Computed values

DFT-PBEsol gives tetragonal Ac$_{2}$HfN$_{2}$Se$_{2}$ (I4/mmm, No. 139) a ΔE$_{f}$ of -1.90 eV per atom.
DFT-PBEsol predicts that Au4B (R-3m) (-1.6% biaxial strain in the (0001) plane) has a near-Fermi-level density of states (DOS, window half-width ≈ 0.2 eV) of 0.355 states/eV per atom, a strain energy of 4.288 meV per atom and an average in-plane normal stress (+ tensile, − compressive) of -2.698 GPa.
DFT (LDA) predicts that 6H-CSi (strained +5.4% in shear between [11$\bar{2}$0] and [1$\bar{1}$00]) (remark: doubtful: the result may have an error that comes from the set-up or the analysis) has an average electron effective mass of 0.41 m_e. Experimentally, unstrained CSi (6H, P63mc) has an electron mass of 0.61 m_e.
DFT-r2SCAN predicts that rhombohedral AuInS (R$\bar{3}$m, No. 166) has a ΔE$_{f}$ of -0.08 eV per atom.
DFT-r2SCAN gives γ-O$_{5}$Ti$_{3}$ (strained +1.5% in shear between [010] and [100]) a mean nearest-neighbour (NN) spacing of 1.946 Å, a minimum distance from O to its nearest neighbors of 1.882 Å and a first-shell O bond distance (max.) of 2.177 Å.
rev-vdW-DF2 predicts that 1T-Te$_{2}$V (spin-unpolarized) has a volume of 24.5 Å3/atom. Measurements on Te2V (C2/m) find a volume of 24.47 Å³/atom (diffraction).
DFT-r2SCAN gives RbGaHf2O6 (P4/mmm) (+3% biaxial strain in the (110) plane) a volume of 15.0 Å3/atom.
DFT-r2SCAN gives BaCu2P2 (I4/mmm) (+2.4% biaxial strain in the (100) plane) a near-Fermi-level density of states (DOS, window half-width ≈ 0.2 eV) of 0.509 states/eV per atom, a strain energy of 9.487 meV per atom and an average in-plane normal stress (+ tensile, − compressive) of 3.379 GPa.
DFT-PBEsol predicts that Ca2C3 (Pnnm) has a directional harmonic mean hole mass ⟨1/m$_{h}$*⟩⁻¹ of 1.381 m_e.
DFT-HSE06 predicts that orthorhombic CsGaHg$_{2}$Te$_{4}$ (I222, No. 23) has a theoretical VBM–CBM gap of 2.04 eV.
rVV10 predicts that tetragonal Co$_{4}$MgZn$_{3}$ (P4/mmm, No. 123) has a magnetic moment per atom of 0.60 μ_B/atom.
HISS+SOC gives trigonal Al$_{3}$Cu$_{5}$Pt$_{4}$ (P3m1, No. 156) (constrained to the Ag$_{4}$Cu$_{5}$Al$_{3}$ lattice) a theoretical VBM–CBM gap of 0.00 eV.